Calculated properties

Calculations on Bi2TeS2 (space group C2/m) with r²SCAN+D4 yield a mean atomic volume of 28.7 A^3/atom.
Experimentally, V2WO6 (P42/mnm) has a volume of 10.55 Å³/atom (diffraction). Calculations on V2WO6 (space group P-31m) with r²SCAN yield a mean atomic volume of 10.1 A^3/atom.
Calculations on antiperovskite Fe3RhN with r²SCAN+rVV10 yield a mean atomic volume of 11.2 A^3/atom.
Calculations on InAlSiS4 (space group P-42c) with r²SCAN yield a mean atomic volume of 25.2 A^3/atom.